formula & space group & case & functional & remark & computed E$_{g}$ [eV] & experiment \\
\hline
H2Ca2O3 & P-3m1 & +1.6% uniaxial strain along [11-20], other dimensions held & HSE06 hybrid DFT & - & 5.5 & - \\
In$_{2}$Al$_{5}$Sb$_{6}$As & #160 & -4.5% biaxial strain parallel to (0001) & PBEsol0 & - & 1.3 & - \\
HfSn2SiO8 & Immm & - & HSE06 hybrid DFT & - & 4.0 & - \\
Li$_{2}$HgSiSe$_{3}$Te & #9 & - & DFT (PBEsol) & - & 0.9 & - \\
magnesium metagermanate (MgGeO$_{3}$) & #11 & external pressure of 1 GPa & PBEsol+D3(BJ) & - & 3.3 & MgGeO3 (Pbca) at ambient pressure: optical gap = 5.68 eV (polycrystal, 295 K, diffuse reflectance) \\
Ni$_{8}$AgAu$_{3}$ & #187 & - & optPBE-vdW & - & 0.0 & - \\
Mn$_{2}$CoIn & #216 & +2.4% biaxial strain parallel to (001) & SOGGA & doubtful & 0.0 & - \\
Mn2SnGe & I4mm & +2% biaxial strain in the (001) plane & HSE06 hybrid DFT & - & 0.0 & - \\
RuMoN$_{2}$ & #166 & - & DFT (PBEsol) & - & 0.0 & - \\
monoclinic benzene (C$_{6}$H$_{6}$) & #14 & external pressure of 4 GPa & DSH & - & 6.2 & - \\
zinc metatitanate (ZnTiO$_{3}$) & #62 & - & DD-r2SCANH & - & 4.1 & ZnTiO3 (R-3): band gap = 3.1 eV \\
InCo$_{2}$AsP & #42 & - & HSE06 hybrid DFT & - & 0.0 & - \\
Cd$_{3}$MgSSe$_{3}$ & #156 & - & HSE06 hybrid DFT & - & 2.0 & - \\
Mg4MnSe4Te & I-4 & - & TM & - & 2.2 & - \\
CdMgZn$_{3}$O$_{5}$ & #1 & uniaxially strained by -1.2% along [010] & r2SCAN meta-GGA & - & 1.2 & - \\
TiAl$_{7}$ & #225 & +2% (001) biaxial strain, out-of-plane dimension fixed & HSE06 hybrid DFT & - & 0.0 & - \\